Formula; Space group; Theory; Bulk elastic modulus [GPa]; measured
trigonal GaAl₂PSb₂; P3m1; PET-OMat-S+D3(BJ) (machine-learned potential); 60; -
tetragonal Y₂ScInN₄; P4mm; DFT (PBEsol); 174; -
tetragonal Ba₂Mg; I4/mcm; DFT (PBEsol); 18; -
B2Al2AsPSb2; R3m; MACE-MPA-0 (machine-learned potential); 84; -
Cd2HgS2Te; P3m1; Stillinger-Weber (force field); 55; -
cubic Cs₃KCl₄; Pm-3m; DFT (PBE); 13; -
cubic Al₃InN₄; P-43m; PET-OMat-S (machine-learned potential); 172; -
monoclinic AgAu₃In₄N₄I₄; C2; PET-MAD-S 1.6 (machine-learned potential); 57; -
rock-salt SnSe; -; DFT (PBE); 50; SnSe (alpha-SnSe, GeS type, orthorhombic Pnma): bulk modulus 31.1 GPa (synchrotron powder XRD in DAC)
cubic MgCd₂Pr; Fm-3m; MACE-MPA-0 (machine-learned potential); 46; -
rhombohedral MgZnGe₂O₆; R3; rigid-ion Morse (force field); 189; -
tetragonal Zn₅S₄Te; I-4m2; DFT (PBE); 64; -
cubic MgZnGa₄O₈; F-43m; DFT (PBEsol); 181; -
Tl3Br2I; P-6m2; DFT (PBEsol); 20; -
trigonal YIn₂Ga₃N₆; P31m; PET-OMAD-S (machine-learned potential); 141; -
trigonal AuCu₅Sn₆; P-3m1; PET-MAD-S 1.6 (machine-learned potential); 84; -